When SnCu2Cl6 [R3] is calculated with rVV10, the volume is 23.6 Å³/atom.
When BiLaO4 [C2/c] is calculated with TM, the volume is 14.9 Å³/atom.
We ran PET-OMat-S (machine-learned potential) on Mn3MgSTe3 [Amm2] (remark: not the ground state) and found that its volume is 30.0 Å³/atom.
When TlCr2 [I4/mmm] is calculated with PET-OMat-S (machine-learned potential), the volume is 16.7 Å³/atom.
We ran GGA-PBEsol on HfPdGe2 [P4/mmm] and found that its volume is 16.3 Å³/atom.
We ran r²SCAN on AlAs (+1.5% biaxial strain parallel to (110)) and found that its volume is 23.4 Å³/atom. Measurements on unstrained AlAs (F-43m) find a volume of 22.67 Å³/atom (diffraction).
When ScGaAl2N4 [Cmmm] is calculated with r²SCAN, the volume is 9.4 Å³/atom.
We ran B3LYP+SOC on CdRb2F2Br2 [I4/mmm] and found that its volume is 27.6 Å³/atom.